DFT results

ZnSe (zinc selenide) [#217] | DFT-PBEsol | onset of strong absorption (10 per μm): 2.848 eV | reflectance at 589 nm: 22.38 % | refractive index at 589 nm: 2.778 | extinction coefficient at 589 nm: 0.205 | refractive index at 193 nm: 1.817 | extinction coefficient at 193 nm: 1.767 [measured: ZnSe (F-43m): refractive index = 2.62 (average index, visible)]
Na2AlH5 [P4/mmm], +2.4% biaxial strain in the (110) plane | DFT-r2SCAN | onset of strong absorption (10 per μm): 5.271 eV | reflectance at 589 nm: 7.558 % | refractive index at 589 nm: 1.758 | extinction coefficient at 589 nm: 0.000 | refractive index at 193 nm: 2.571 | extinction coefficient at 193 nm: 0.751
LiSeAsS [Cm], -0.5% biaxial strain in the (100) plane | MN12-SX | onset of strong absorption (10 per μm): 1.020 eV | reflectance at 589 nm: 37.52 % | refractive index at 589 nm: 2.751 | extinction coefficient at 589 nm: 1.882 | refractive index at 193 nm: 2.020 | extinction coefficient at 193 nm: 1.415
CrSi2 (chromium silicide) [#70] | DFT-r2SCAN | onset of strong absorption (10 per μm): 0.979 eV | reflectance at 589 nm: 50.25 % | refractive index at 589 nm: 4.359 | extinction coefficient at 589 nm: 2.515 | refractive index at 193 nm: 2.662 | extinction coefficient at 193 nm: 3.948 [measured: CrSi2 (P6222): refractive index = 5.462 (at 1549.8 nm, polycrystalline film)]
CdTiO3 (cadmium titanium oxide) [#62], -1.6% uniaxial strain along [001] | M08-SO | onset of strong absorption (10 per μm): 7.388 eV | reflectance at 589 nm: 11.75 % | refractive index at 589 nm: 2.043 | extinction coefficient at 589 nm: 0.000 | refractive index at 193 nm: 2.496 | extinction coefficient at 193 nm: 0.000
ordered Mg0.5Cd0.5Te [#38], +3% uniaxial strain along [010] | DFT-HSE06 | onset of strong absorption (10 per μm): 3.167 eV | reflectance at 589 nm: 20.41 % | refractive index at 589 nm: 2.648 | extinction coefficient at 589 nm: 0.014 | refractive index at 193 nm: 2.289 | extinction coefficient at 193 nm: 2.238
SiC [#156], +1.5% shear strain between [11-20] and [0001] | DFT-PBEsol | onset of strong absorption (10 per μm): 4.485 eV | reflectance at 589 nm: 23.00 % | refractive index at 589 nm: 2.843 | extinction coefficient at 589 nm: 0.000 | refractive index at 193 nm: 4.031 | extinction coefficient at 193 nm: 2.074 [measured: unstrained SiC (4H, P63mc): refractive index = 2.6]
ordered Cd0.25Zn0.75O [#166], -2% biaxial strain in the (0001) plane | DFT-HSE06 | onset of strong absorption (10 per μm): 3.737 eV | reflectance at 589 nm: 13.60 % | refractive index at 589 nm: 2.168 | extinction coefficient at 589 nm: 0.001 | refractive index at 193 nm: 2.125 | extinction coefficient at 193 nm: 0.698
BaSnO2 (barium tin oxide) [#59] | sX-LDA | onset of strong absorption (10 per μm): 1.816 eV | reflectance at 589 nm: 16.00 % | refractive index at 589 nm: 1.811 | extinction coefficient at 589 nm: 0.850 | refractive index at 193 nm: 1.982 | extinction coefficient at 193 nm: 1.035
2H-WTe2, -0.75% uniaxial strain along [11-20] | HLE17 (remark: doubtful) | onset of strong absorption (10 per μm): 1.290 eV
HfSeTe [#24] | GW (G₀W₀@r2SCAN) | onset of strong absorption (10 per μm): 3.046 eV | reflectance at 589 nm: 19.54 % | refractive index at 589 nm: 2.585 | extinction coefficient at 589 nm: 0.000 | refractive index at 193 nm: 2.079 | extinction coefficient at 193 nm: 1.468
Cs2ReCl6 (cesium rhenium chloride) [#225] | GW (G₀W₀@r2SCAN) | onset of strong absorption (10 per μm): 5.539 eV | reflectance at 589 nm: 7.657 % | refractive index at 589 nm: 1.765 | extinction coefficient at 589 nm: 0.000 | refractive index at 193 nm: 1.275 | extinction coefficient at 193 nm: 0.480
BaZrTiO5 (barium zirconium titanium oxide) [#15] | DFT-HSE06 | onset of strong absorption (10 per μm): 5.749 eV | reflectance at 589 nm: 10.67 % | refractive index at 589 nm: 1.970 | extinction coefficient at 589 nm: 0.000 | refractive index at 193 nm: 2.635 | extinction coefficient at 193 nm: 0.819
H6VO3F3 [#160] | HSE03 | onset of strong absorption (10 per μm): 6.960 eV | reflectance at 589 nm: 3.699 % | refractive index at 589 nm: 1.476 | extinction coefficient at 589 nm: 0.000 | refractive index at 193 nm: 1.601 | extinction coefficient at 193 nm: 0.001
Au2HgSiS3Se [#8] | DFT-PBEsol | onset of strong absorption (10 per μm): 1.883 eV | reflectance at 589 nm: 38.72 % | refractive index at 589 nm: 4.044 | refractive index at 193 nm: 1.879 | extinction coefficient at 193 nm: 1.815
MoTe2 [P-6m2], at 2 GPa | AK13 | onset of strong absorption (10 per μm): 1.348 eV | reflectance at 589 nm: 41.81 % | extinction coefficient at 589 nm: 1.415 | refractive index at 193 nm: 1.407 | extinction coefficient at 193 nm: 1.654 [measured: MoTe2 (2H, P63/mmc) at ambient pressure: refractive index = 3.3 (at 1550 nm, along c, spectroscopic ellipsometry)]